Computed values

Compound	Symmetry	Theory	Result	experiment
fluorite-type PtIn2	-	r²SCAN	C44 32.93 GPa; Hill-averaged Poisson ratio 0.368; polycrystalline P-wave velocity 3.730 km s⁻¹; transverse sound velocity vt of the polycrystalline aggregate 1.704 km s⁻¹; Debye temperature from elastic constants 204.2 K	-
trigonal Zn2Hg4S3Te3	P3m1, trigonal	PET-MAD-S 1.6 (machine-learned potential)	C44 14.35 GPa	-
trigonal In4Se3S	P3m1, trigonal	PET-MAD-S 1.6+D3(BJ) (machine-learned potential)	C44 9.87 GPa	-
wurtzite indium mononitride	-	PBEsol	C44 47.90 GPa; Hill-averaged Poisson ratio 0.325; Vickers hardness (empirical model) 8.131 GPa; polycrystalline P-wave velocity 5.472 km s⁻¹; transverse sound velocity vt of the polycrystalline aggregate 2.784 km s⁻¹; Debye temperature from elastic constants 373.4 K	Vickers hardness 11.2 GPa, Debye temperature 674 K (300 K); InN (P63mc): C44 55 GPa (film, grazing-incidence inelastic x-ray scattering)